First-principles data

Compound; Space group; Case; Functional; Result; lab value
trigonal Si2GeSn; P3m1, no. 156; under biaxial strain of +1% in the (0001) plane; SevenNet-0 (machine-learned potential); lowest optical phonon at the zone centre (negative if imaginary) 68.35 cm⁻¹; -
monoclinic ZrPtSe4; P2/m, no. 10; -; rev-vdW-DF2; theoretical band gap 0.00 eV; -
rock salt yttrium arsenide; -; -; RPBE; volume 25.3 Å³ per atom; volume = 24.21 Å³/atom (diffraction)
orthorhombic ZrTiSi4; F222, no. 22; -; DFT (PBE); volume 15.5 Å³ per atom; -